Task: estimate the DFT-LDA result for ScAl5N6 (R3) (+3% biaxial strain in the (11-20) plane, other dimensions held).
Answer: calculated energy gap 3.69 eV

Task: estimate the DFT-LDA result for Ga$_3$TeSe$_2$ (Cm) ((001)-plane biaxial strain: -3.6%, cell clamped out of plane).
Answer: calculated direct band gap 0.462 eV

Q: What does DFT (PBE) give for Ni$_2$CoRuSi$_8$ (P2/m) (under biaxial strain of -2.4% in the (001) plane)?
A: The maximum first-shell Ni–neighbour separation r$_{max}$ is 2.417 Å and the ε$_⊥$ (normal to the (001) plane) is 2.524 %.

Q: What does SevenNet-l3i5 (machine-learned potential) give for ScGa2AlO6 (R3)?
A: The cell volume per atom is 10.1 Å3/atom.

Task: estimate the DFT (PBE) result for FeNiLuO$_4$ (R3m).
Answer: formation energy per atom -1.89 eV/atom

Task: estimate the DFT (PBE) result for defect chalcopyrite Ga$_2$CdSe$_4$.
Answer: direction-averaged hole mass m$_h$ (harmonic mean) 0.318 m₀

Experiment gives MgZnO2 (alloy, P63mc) a band gap of 4.5 eV (film).
Q: What does DFT (PBEsol) give for MgZnO2 (R-3m)?
A: The calculated direct band gap is 2.227 eV.

Task: estimate the DFT (PBE) result for a sheet of GeSb2SeTe3 (+1% uniaxial strain along a shortest lattice vector).
Answer: average distance from each atom to its closest neighbor 2.932 Å, thickness t measured between outermost atomic centres 11.02 Å, min. Se–1NN distance 2.675 Å, maximum first-shell Se–neighbour separation r$_{max}$ 2.700 Å and in-plane strain perpendicular to the loading direction -0.237 %

Q: What does PW91 give for Ni$_4$HfCaSi$_4$ (C2/m) (remark: doubtful: it includes the strain energy of another functional's geometry)?
A: The formation energy per atom is -0.66 eV/atom.

Q: What does PET-OMat-S (machine-learned potential) give for SnAgGa$_3$ (R3m) (remark: doubtful: it relaxed to a cell whose proportions differ from the given one's by over 8%; without LO-TO splitting)?
A: The highest-frequency Γ mode without LO–TO splitting is 172 cm-1.

Q: What does MACE-MPA-0 (machine-learned potential) give for MoCo2Al (Fm-3m) (remark: without LO-TO splitting)?
A: The highest-frequency Γ mode without LO–TO splitting is 312 cm-1.

Task: estimate the DFT (PBEsol) result for Ga$_2$Sc$_3$N$_5$ (I4/mmm).
Answer: calculated energy gap 0.20 eV